Simulation summary

When MgLa₂FeS₆ in #148 is calculated with r2SCAN meta-GGA (remark: doubtful), the mean atomic volume is 21.2 Å3/atom.

When Ba₂Cu₂STeF₂ in #99 is calculated with PET-MAD-S 1.6 (machine-learned potential), the Voigt–Reuss–Hill shear modulus is 24.10 GPa, the aggregate Young's modulus Y (VRH) is 63.37 GPa, the C11 is 103.8 GPa, the C12 is 28.20 GPa, the C13 is 43.32 GPa and the C33 is 76.40 GPa.

We ran MACE-MPA-0 (machine-learned potential) on RhAu₃Cu₄ in #139 and found that its frequency of the lowest Γ-point optical mode (negative values denote imaginary frequencies) is 68.40 cm⁻¹.

When HfCo₄Ga₃ in #139 is calculated with mBEEF, the density of electronic states g(E) within roughly 0.2 eV on either side of the Fermi level is 0.543 states/eV per atom.

We ran PET-MAD-S 1.6 (machine-learned potential) on SnCu₂SbBi₂ in #8 and found that its Voigt–Reuss–Hill shear modulus is 17.12 GPa, its aggregate Young's modulus Y (VRH) is 46.91 GPa, its Voigt-Reuss-Hill Poisson ratio ν_VRH is 0.370, its v_L (polycrystal) is 3.063 km/s, its polycrystalline shear wave velocity is 1.389 km/s and its Debye characteristic temperature from elastic data is 160.5 K.

When Ti₈Co₃Ag in #123 is calculated with MS-PBEl, the calculated E_gap is 0.00 eV.

When Cd₂SnS₂Te in #139 is calculated with DFT-LDA, the density of electronic states g(E) within roughly 0.2 eV on either side of the Fermi level is 0.123 states/eV per atom.

When Pt₅Ga₃ in #55 (-2% strain applied along the [001] axis) is calculated with HSE06 hybrid DFT, the calculated E_gap is 0.00 eV.

We ran r2SCAN meta-GGA on Cs₄MgCdSn₂ in #12 (100% unlike-species pairs, C2/m ordering) and found that its mean atomic volume is 47.2 Å3/atom.

We ran GGA-PBEsol on Cu₄LiAl in #12 (+2% strain along [001], no Poisson relaxation) and found that its density of electronic states g(E) within roughly 0.2 eV on either side of the Fermi level is 0.293 states/eV per atom, its total energy per atom referenced to zero strain is 2.726 meV per atom and its σ_uniaxial (tensile > 0) is 3.565 GPa.

When PdCu (Pm-3m) is measured, the formation enthalpy is -25.3 kJ/mol. When PdCu in #62 is calculated with AM05 (remark: doubtful: it includes the strain energy of another functional's geometry), the formation energy from the elements is -0.07 eV atom⁻¹.

We ran r2SCAN meta-GGA on SnTe₃ in #129 and found that its mean atomic volume is 32.2 Å3/atom.

When Al₅N₃PAs in #160 (pressure: 15 GPa) is calculated with r2SCAN meta-GGA, the density of electronic states g(E) within roughly 0.2 eV on either side of the Fermi level is 0.125 states/eV per atom.

When CdPbAs₂ in #40 is calculated with MACE-MPA-0 (machine-learned potential), the Voigt–Reuss–Hill shear modulus is 12.11 GPa, the aggregate Young's modulus Y (VRH) is 33.30 GPa, the Voigt-Reuss-Hill Poisson ratio ν_VRH is 0.376, the v_L (polycrystal) is 3.105 km/s, the polycrystalline shear wave velocity is 1.387 km/s and the Debye characteristic temperature from elastic data is 148.3 K.

We ran GGA-PBEsol on Zn₂InSn₂ in #139 (remark: doubtful: the cell is unstable against strain in DFT) and found that its C11 is 46.38 GPa, its C12 is 72.32 GPa, its C13 is 38.24 GPa, its C33 is 66.67 GPa and its C44 is 18.15 GPa.

We ran optB88-vdW on AlB2-type tantalum diboride in #191 and found that its frequency of the lowest Γ-point optical mode (negative values denote imaginary frequencies) is 387.6 cm⁻¹.

When MgLu₂B₆ in #194 is calculated with r2SCAN meta-GGA, the density of electronic states g(E) within roughly 0.4 eV on either side of the Fermi level is 0.243 states/eV per atom and the ΔE relative to the P6/mmm ordered structure (67% unlike pairs) is 20.78 meV per atom.

When MgTi2TaO6 in R3 (-0.8% biaxial strain in the (0001) plane) is calculated with PBEsol+DMFT, the largest local d moment surviving at long times in the paramagnet is 0.613 μB, the maximum instantaneous local moment of a d shell is 1.467 μB and the ratio of the quasiparticle effective mass to the band mass is 1.544.

When La3Zn2Ga2 in C2/m is calculated with r2SCAN meta-GGA, the mean Zn-site bond distance (CN = 3) is 2.629 Å.

When trirutile Ta₂VO₆ (biaxially strained by +2% in the (001) plane) is calculated with HSE06 hybrid DFT (remark: not the ground state), the magnetic moment is 0.33 μB per atom.

When NiPt₃Te₄ in #69 (biaxially strained by +1% in the (001) plane) is calculated with r2SCAN meta-GGA, the maximum first-shell bond length around nickel is 2.514 Å and the out-of-plane strain normal to (001) is -0.816 %.

We ran GGA-PBEsol on LaRuCrSi₂ in #119 and found that its mean atomic volume is 17.3 Å3/atom.

When BeAg₂SnSe₄ in #121 (biaxially strained by -1% in the (001) plane) is calculated with PET-MAD-S 1.6 (machine-learned potential), the mean atomic volume is 24.2 Å3/atom.

When CSe₂ (carbon diselenide) in #60 (pressure: 6 GPa) is calculated with HISS, the calculated E_gap is 1.60 eV.

We ran GGA-PBEsol on KBiCl6 in R-3m and found that its formation energy from the elements is -0.90 eV atom⁻¹.

We ran HSE06+D3 on C₂₈H₁₂F₄N₄O₂S₂ in #2 (remark: doubtful) and found that its direction-averaged hole mass m_h (harmonic mean) is 2.334 mₑ.

When La₄SnAsTe₂ in #10 is calculated with HSE06 hybrid DFT (remark: doubtful: it includes the strain energy of another functional's geometry), the formation energy from the elements is -1.65 eV atom⁻¹.

When SnCd3Se4 in I4/mmm (-3% biaxial strain in the (001) plane) is calculated with PET-MAD-S 1.6 (machine-learned potential), the total energy per atom referenced to zero strain is 17.48 meV per atom and the ⟨σ_∥⟩ (tension positive) is -4.200 GPa.

When NaCaIrH₆ in #131 is calculated with TASK (remark: doubtful), the m_e* is 0.55 mₑ.

We ran MACE-MPA-0 (machine-learned potential) on Mg₆GeO₈ in #225 (biaxially strained by +0.8% in the (001) plane) and found that its total energy per atom referenced to zero strain is 0.986 meV per atom and its ⟨σ_∥⟩ (tension positive) is 1.900 GPa.

We ran MACE-MPA-0 (machine-learned potential) on TiNiO3 in R3c (remark: not the ground state) and found that its C44 is 52.12 GPa, its Voigt-Reuss-Hill Poisson ratio ν_VRH is 0.333, its v_L (polycrystal) is 7.266 km/s, its polycrystalline shear wave velocity is 3.638 km/s and its Debye characteristic temperature from elastic data is 555.3 K.

When K2TaAlO6 in P4/mmm (P4/mmm order with 33% unlike pairs) is calculated with r2SCAN+D3(BJ)-ATM+SOC, the mean atomic volume is 11.9 Å3/atom.